CsCl-type CsBr [Pm-3m, no. 221] / PBEsol / cell length a: 4.234 Å / D<sub>calc</sub>: 4.654 g/cc / mean nearest-neighbour distance: 3.667 Å / shortest interatomic distance d<sub>min</sub>: 3.667 Å [experiment: a = 4.29 Å (cubic CsCl type, quoted experimental value), density 4.4 g/cm³ (CsCl type)]
monoclinic SiO<sub>2</sub> [C2, no. 5], F<sub>O</sub> (site 4 of 5), substituted fraction x = 1/16 / PBE / cell length a: 7.847 Å / cell length b: 12.13 Å / unit-cell edge length c: 5.067 Å / ⟨d<sub>NN</sub>⟩ (dopant site, 2-fold coordination): 1.841 Å / change in average atomic volume: 3.876 %